First-principles data

Compound & Symmetry & Theory & Remark & E_f [eV per atom] & experiment \\
\hline
caesium tellurate (Cs2TeO4) & I4/mmm & LDA & doubtful: it includes the strain energy of another functional's geometry & -1.68 & - \\
IrCu4Al5 & P4/m & r²SCAN & - & -0.39 & - \\
Hf2Ir & I4/mmm & HSE06 & - & -0.74 & - \\
NbSn2S2Se4 & P3m1 & r2SCAN+rVV10 & - & -0.64 & - \\
Ti2Cu & P21/m & OFR2 & doubtful: it includes the strain energy of another functional's geometry & -0.05 & Ti2Cu (I4/mmm): formation enthalpy = -24.6 kJ/mol, or -0.08499 eV/atom (calorimetry) \\
V3IrGeSi3 & R3 & r2SCAN+rVV10 & - & -0.46 & - \\
LaGaZn & C2/m & HSE06 & - & -0.62 & - \\
Ca2AuN & R-3m & MACE-MPA-0 (machine-learned potential) & - & -0.81 & - \\
ullmannite-type IrBiSe & - & HSE06 & - & -0.41 & - \\
MgVO3 & Cmcm & HSE06 & - & -2.79 & - \\
Cu2CdSnS2TeSe & P1 & PBEsol+D3(BJ) & doubtful: it includes the strain energy of another functional's geometry & -0.30 & - \\
Hf2N2O & C2/m & r2SCAN+D3(BJ) & - & -2.43 & - \\
ordered PbSe0.5Te0.5 & Pmc21 & GGA-PBEsol & - & -0.31 & - \\
CdLaCuGa2 & I-4m2 & MACE-MPA-0 (machine-learned potential) & - & -0.42 & - \\
BaSiCl5F & I4mm & GGA-PBEsol & - & -1.89 & - \\
SrB2ZrS3O3 & P1 & GGA-PBEsol & - & -2.02 & - \\
ZnNi2V2O8 & Cmce & HSE06 & - & -2.03 & - \\
ZrV2C2 & Immm & r2SCAN+SOC & - & -0.79 & - \\
NaBa2TaO5 & Immm & LDA & doubtful: it includes the strain energy of another functional's geometry & -2.87 & - \\
KAgTiF6 & P312 & GGA-PBEsol & - & -2.78 & - \\
LiMgIrSn & F-43m & LDA & - & -0.48 & - \\
BaIrSnO6 & P312 & GGA-PBEsol & not the ground state & -1.57 & - \\
YCu2GeAs & I4mm & LDA & doubtful: it includes the strain energy of another functional's geometry & -0.53 & - \\
PbSiN2 & I-42d & RPA@r2SCAN & - & -0.36 & - \\